Experiment gives MgO (rocksalt, Fm-3m) a highest zone-centre phonon of 396.5 cm⁻¹ (single crystal, 295 K, infrared reflectance). Calculations on MgO (magnesium oxide) (space group P4_2/mnm) with PET-MAD-S 1.6 (machine-learned potential) (remark: without LO-TO splitting) yield an ω_max(Γ) of 616 cm^-1.